DFT results

Calculations on InPd4RhSe [P4/mmm] with r2SCAN yield a theoretical energy band gap of 0.0 eV.
Calculations on NbPtSn [P63/mmc] with LDA yield a theoretical energy band gap of 0.0 eV.
With DD-RSH-CAM with spin-orbit coupling, we obtain for RbCO2Cl [C2/m] a theoretical energy band gap of 8.8 eV.
Experimentally, InTe (tetragonal TlSe-type, I4/mcm) has a band gap of 0.4 eV (77 K, scanning tunnelling spectroscopy). With HSE06, we obtain for InTe [C2/m] a theoretical energy band gap of 1.4 eV.